Calculated properties

Q: What does DFT (PBEsol) give for Ba2TiPbO6 (Fm-3m)?
A: The volume per atom is 14.1 A^3/atom.

Q: What does BLYP give for BaAl4 (I4/mmm) (+1.5% uniaxial strain along [001])?
A: The volume per atom is 25.8 A^3/atom.

Q: What does DFT (PBEsol) give for Ta4Co6RhCu (Cm) (-0.8% biaxial strain in the (100) plane)?
A: The volume per atom is 12.6 A^3/atom.

Q: What does AM05 give for MgZnO2 (Cm)?
A: The volume per atom is 12.0 A^3/atom.

Q: What does DFT-LDA give for CdZnO2 (P-4m2) (-1.5% uniaxial strain along [100])?
A: The volume per atom is 13.4 A^3/atom.

Q: What does r2SCAN meta-GGA give for CsAuSe (Cmcm)?
A: The volume per atom is 36.9 A^3/atom.
Experimentally, it has a volume of 35.34 Å³/atom (diffraction).

Q: What does PET-OMat-S (machine-learned potential) give for Fe2Co3Ga (P4/mmm) (+1.5% biaxial strain in the (100) plane)?
A: The volume per atom is 11.8 A^3/atom.

Task: estimate the DFT (PBEsol) result for wolframite-type ScNbO4.
Answer: volume per atom 11.5 A^3/atom